DFT results

Within HSE, Al2As3Ga3P2 (space group Cm) is found to have a computed largest gap near E_F of 2.096 eV and a computed occupied-unoccupied gap of 2.096 eV. The (110) face of CaCu3La2 (space group P4/mmm) (10.0 Å thick) was studied in r²SCAN, where its work function φ equals 2.75 eV. Within r²SCAN, neutral V_Ti (next to 1 Ti, 12 Zn and 3 Zr) in Ti3Zn8Zr (space group P3m1) (36-atom supercell, elemental reference states) is found to have a ΔE_f of 2.28 eV. Within SevenNet-l3i5 (machine-learned potential), IrP2 (iridium diphosphide) (space group P21/c) is found to have a volume of 15.5 Å^3/atom. A two-dimensional crystal of CoMn2O6 (space group C2/m) (thickness of 2 layers) was studied in rVV10 (remark: not the ground state), where its net magnetization equals 0.74 μB per atom. Neutral V_H in BaHLiO (space group P4/nmm) (32-atom supercell, elemental reference states) was studied in N12 (remark: doubtful: it includes the strain energy of another functional's geometry), where its ΔE_f equals 1.11 eV. Within HSE06+D3(BJ), neutral V_Se (site 2 of 3) in Ga4SSe3 (space group Pmn21) (supercell of 32 atoms) is found to have a computed largest gap near E_F of 0.978 eV and a computed occupied-unoccupied gap of 0.978 eV. MoO12Y6 (space group R-3) was studied in r²SCAN+D3(BJ), where its static dielectric constant equals 26.0. KRb3CdP2 (space group R3m) was studied in GGA-PBEsol, where its electron band mass equals 0.26 m_e. Within HISS, a two-dimensional crystal of Hf4S8Se2V (space group Cm) (1-layer slab) is found to have a computed bandgap energy of 1.32 eV. Within HSE, AlGaNP (space group Pmc21) is found to have a computed largest gap near E_F of 1.037 eV and a computed occupied-unoccupied gap of 1.037 eV. Experimentally, bulk CuO2Sc (3-layer polytype, R-3m) has an optical gap of 3.88 eV (powder, UV-vis absorption spectra). The (11-20) face of delafossite CuO2Sc (space group R-3m) (8.0 Å thick) was studied in LDA, where its computed bandgap energy equals 2.27 eV.